First-principles data

crystal, symmetry, case, theory, remark, result, experiment
alpha-SrCr₂O₄, -, -, HSE06 hybrid DFT, -, "calculated smallest direct band-gap energy E_g,dir 4.84 eV; calculated density 4.86 g/cm3; signed distance to the hull of all other phases (positive above) -81 meV per atom", -
Nd₂Ta₂O₇Cl₂, "C2/m, monoclinic", -, r2SCAN meta-GGA, -, calculated density 7.23 g/cm3; signed distance to the hull of all other phases (positive above) -16 meV per atom, -
PdBi, P63/mmc, (10-11) surface, r²SCAN+rVV10, -, surface energy per unit area 0.99 J m-2, -
Lu2O2Se, P-3m1, -, r²SCANh, -, formation energy per atom -3.39 eV atom⁻¹, -
Ta₂NbTe₆, "C2/m, monoclinic", -, r²SCAN+rVV10, -, atomic volume 26.8 Å^3/atom, -
Cu₃Al₂, "R3̄m, rhombohedral", -, r2SCAN meta-GGA, -, calculated density 6.45 g/cm3; signed distance to the hull of all other phases (positive above) 39 meV per atom; cohesive energy 3.97 eV atom⁻¹; DOS(E_F) 0.16 per eV per atom, Cu3Al2 (δ): density = 6.25 g/cm³
TiHSe, "P6̄m2, hexagonal", -, r²SCAN+rVV10, -, total magnetic moment per atom 0.29 Bohr magnetons per atom, -
Fe₄AlSi₃, "P4/mmm, tetragonal", Oᵢ, GGA-PBEsol, -, binding energy for single-O insertion -0.21 eV; change in cell volume induced by one extra oxygen atom 9.2 Å3; change in total magnetic moment of the cell on adding one O atom 0.00 μB, -
ZnGa₄As₄S, "R3m, rhombohedral", -, r²SCAN+rVV10, -, atomic volume 21.9 Å^3/atom, -
Tm5Ir4Ge10, P4/mbm, -, r2SCAN meta-GGA, -, shear elastic modulus 58 GPa; modulus of elasticity 152 GPa, -
Sr2MnCl6, P21/c, -, r²SCAN+U+rVV10, -, shear elastic modulus 15 GPa; modulus of elasticity 39 GPa, -
CaAl₂Si₆O₁₆, "P1, triclinic", "neutral V_{O}, under oxygen-rich conditions", r2SCAN meta-GGA, -, defect formation enthalpy ΔH_f 5.50 eV, -
SmThPo₆(001) surface, "Amm2, orthorhombic", -, r²SCAN+D4, -, surface energy per unit area 0.15 J m-2, -
Zr₅Si₃N, "P6₃/mcm, hexagonal", -, r2SCAN meta-GGA, -, γ (most stable face and termination) 1.84 J m-2; electron work function for the energetically most favorable surface orientation and termination 3.55 eV, -
Sc₂Ni₅B₄, "C2/m, monoclinic", -, r2SCAN meta-GGA, -, formation energy per atom -0.48 eV atom⁻¹, -
SrZnSb₂, "Pnma, orthorhombic", -, r2SCAN meta-GGA, -, atomic volume 28.2 Å^3/atom, volume = 28.08 Å³/atom (diffraction)
ordered CuGa₀.₅Al₀.₅Se₂(101) surface, "I4̄, tetragonal", -, "HSE06, as a correction to r²SCAN+rVV10", -, HSE06 depth of the valence band maximum below the vacuum level 5.73 eV; depth of the HSE06 conduction band edge below the vacuum level at the most stable surface 3.90 eV, -
SnV2O7, Pa-3, -, r2SCAN meta-GGA, -, formation energy per atom -2.30 eV atom⁻¹, -
InSnO₂, "R3̄m, rhombohedral", -, r2SCAN meta-GGA, -, atomic volume 15.8 Å^3/atom, -
BaBeSiO4, P63, (10-10) surface, r2SCAN meta-GGA, -, valence band maximum below the vacuum level 4.78 eV, -
ZnHfO₃(011̄2) surface, "R3̄c, rhombohedral", -, r2SCAN meta-GGA, -, EA (semi-local DFT) 2.25 eV; E_vac − E_VBM (semilocal DFT) 6.37 eV, -
SmPt₂Cu₃, "P6/mmm, hexagonal", -, r2SCAN meta-GGA, −1.71 eV on another face, ΔE_ads(CO) at the r²SCAN level -1.916 eV, -
HfSiAs, "P4/nmm, tetragonal", -, r2SCAN meta-GGA, -, calculated density 8.84 g/cm3; signed distance to the hull of all other phases (positive above) 23 meV per atom; cohesive energy 5.41 eV atom⁻¹; DOS(E_F) 0.30 per eV per atom, -
DySbTe₂Se, "R3m, rhombohedral", -, r²SCAN+rVV10, -, calculated density 6.66 g/cm3; signed distance to the hull of all other phases (positive above) 89 meV per atom, -